formula  space group  system  theory  remark  highest zone-center phonon [cm-1]  experiment
Hg2MgSTe2  Imm2  -  GGA-PBEsol  without LO-TO splitting  323  -
ScAl3B2N6  P3m1  -  PET-MAD-S 1.6 (machine-learned potential)  without LO-TO splitting  1142  -
BaSrPbSnO₆  P3m1  -  GGA-PBE  without LO-TO splitting  574  -
NbAl₅ intermetallic  P6₃22  +1.6% [0001] uniaxial strain, lateral dimensions fixed  GGA-PBE  without LO-TO splitting  339  -
CuSnO2  -  sheet, +0.75% biaxial strain in its plane  PET-OMAD-S (machine-learned potential)  without LO-TO splitting  538  -
RbPbF3  Pm-3m  at 2 GPa  PET-OMat-S (machine-learned potential)  without LO-TO splitting  223  -
cadmium thiochromite thiospinel  -  (001) biaxial strain, ε_∥ = +1%, ε_⊥ = 0  PET-OMat-S (machine-learned potential)  without LO-TO splitting  360  unstrained CdCr2S4 (cubic spinel, Fd-3m): highest zone-centre phonon 396 cm⁻¹ (single crystal, Raman scattering)
hcp Re  P63/mmc  -  EAM (force field)  without LO-TO splitting  249  -
WCuAl₁₀ intermetallic  R3̄  -  EAM (force field)  without LO-TO splitting  294  -
B₂Te₅  I4/m  -  GGA-PBE  without LO-TO splitting  619  -
anatase-type tin(IV) oxide  I4₁/amd  -  PET-OMAD-S+D3(BJ) (machine-learned potential)  without LO-TO splitting  733  SnO2 (rutile, P42/mnm): highest zone-centre phonon 782 cm⁻¹ (single crystal, B2g)
ordered Cd₀.₅Zn₀.₅S  P4̄m2  -  r²SCAN+D3(BJ)-ATM  without LO-TO splitting  313  -
CaPbC2O6  R-3  -  LDA+U  without LO-TO splitting  1458  -
rock-salt indium mononitride  -  uniaxially strained by +0.8% along [001]  GFN1-xTB (tight binding)  without LO-TO splitting  261  InN (F-43m): highest zone-centre phonon 457 cm⁻¹ (film, Raman scattering)
HfGeN2  P4/mmm  -  GGA-PBE  without LO-TO splitting  412  -
ZrTa2W2Cr  C2/m  -  GGA-PBEsol  without LO-TO splitting  373  -